Calculated properties

We ran an optimally tuned hybrid (PBE-based) on ordered PdI1.5Br0.5 (C2221) and found that its tuned share of exact exchange at short range is 37.0 % and its spread of the Wannier function that it's tuned on is 2.37 Å².

When rutile niobium dioxide is calculated with r2SCAN meta-GGA, the volume is 11.8 Å³ per atom. In the lab, NbO2 (I41/a) shows a volume of 11.68 Å³/atom (diffraction).

When the calcium magnesium tantalum nitride Ca3MgTa2N6 (C2/m) is calculated with HSEsol, the computed least direct gap is 2.26 eV, the density is 6.86 g/cm³ and the energy above competing phases is -8 meV/atom.

We ran r2SCAN meta-GGA on ZnPtO3 (R-3) and found that its density is 9.44 g/cm³, its energy above competing phases is 40 meV/atom and its cohesive energy is 4.15 eV/atom.

We ran DFT-LDA on BaLaO6ScZr (P21/m) and found that its shear modulus is 84 GPa and its Young's modulus is 218 GPa.

When Pd3As2Se4 (C2/c) (temperature: 600, bands: hse06, carriers: electrons, doping: 19) is calculated with strained cells' levels (r2SCAN, without spin-orbit coupling), the electrons' deformation potential is 1.7 eV.

We ran r2SCAN meta-GGA on LiYF4 (I41/a) and found that its energy of formation is -4.06 eV per atom.

We ran r2SCAN meta-GGA on the cesium cobalt arsenide CsCo4As4 (Cmmm) and found that its net moment is 0.00 μB per atom.

We ran r2SCAN+rVV10 on Ge5P12Se5 (Pm) and found that its volume is 22.2 Å³ per atom.

When germanium diphosphide (GeP2) (Pa-3) is calculated with r2SCAN meta-GGA, the density is 4.21 g/cm³, the cohesive energy is 3.47 eV/atom and the states at Fermi level is 0.215 per eV per atom.

When hexagonal InGaO3 (P63/mmc) is calculated with r2SCAN meta-GGA, the volume is 11.5 Å³ per atom. As measured, InGaO3 (P63/mmc) has a volume of 11.42 Å³/atom (diffraction).

When CdGeS2 (R-3m) is calculated with HSE06+D3, the computed least direct gap is 1.90 eV, the density is 5.36 g/cm³ and the energy above competing phases is 102 meV/atom.

We ran HSE06 hybrid DFT on SbSnTe3 (R-3) and found that its computed band gap is 0.47 eV.

When ScZrPd6 (P4/mmm) is calculated with r2SCAN meta-GGA, the bulk modulus is 173 GPa.

When AlH2O4V (C2/m) (temperature: 300, mass of: Al, mass: 52.0) is calculated with Boltzmann equation in r2SCAN+rVV10, with Al's mass set to 52, the mean width of the phonons, as a share of their frequency, at 300 K by the Boltzmann equation in r2SCAN, with one element's mass changed is 0.77 %, the share of the lattice thermal conductivity that is tunnelling between modes at 300 K by the Boltzmann equation in r2SCAN, with one element's mass changed is 0.48 %, the share of the heat-carrying phonons' scattering that is by four-phonon collisions at 300 K by the Boltzmann equation in r2SCAN, with one element's mass changed is 3.5 % and the free path beyond which half of the heat is carried at 300 K by the Boltzmann equation in r2SCAN, with one element's mass changed is 90.7 nm.

We ran r2SCAN meta-GGA on the (112) surface of PaSn4 (I4/m) and found that its surface energy is 0.68 J/m².

We ran HSE06 hybrid DFT on ordered Cd0.5Zn0.5Sb (Pca21) and found that its computed band gap is 0.61 eV.

We ran r2SCAN meta-GGA on alpha-bismuth niobate and found that its density is 7.24 g/cm³, its energy above competing phases is -38 meV/atom and its cohesive energy is 5.65 eV/atom. Experimentally, BiNbO4 (phase not stated) has a density of 7.297 g/cm³ (from XRD lattice parameters).

We ran r2SCAN+rVV10 on AsRuSe (P-1) and found that its shear modulus is 101 GPa and its Young's modulus is 249 GPa.

When the palladium gold antimonide Pd6AuSb (Fm-3m) is calculated with r2SCAN meta-GGA, the density is 12.55 g/cm³, the energy above competing phases is 0 meV/atom, the cohesive energy is 4.09 eV/atom and the states at Fermi level is 0.60 per eV per atom.

We ran r2SCAN meta-GGA on BaPtGe (P213) and found that its density is 8.59 g/cm³, its energy above competing phases is -177 meV/atom, its cohesive energy is 4.89 eV/atom and its states at Fermi level is 0.205 per eV per atom.

When the barium palladium oxide Ba3PdO4 (Pnma) is calculated with r2SCAN+rVV10, the bulk modulus is 86 GPa.

We ran Meep, on r2SCAN+rVV10 with the gap of HSE06 on As2La16O16Se2Te3 (Immm) (gap: HSE06, wavelength: 193, period: 100, width: 27, height: 150) and found that its wire-grid extinction ratio at 193 nm is 39.7 dB and its wire-grid transmittance at 193 nm is 36 %.

When the magnesium tantalum aluminum boride Mg2TaAlB8 (P6/mmm) is calculated with r2SCAN meta-GGA, the shear modulus is 159 GPa and the Young's modulus is 375 GPa.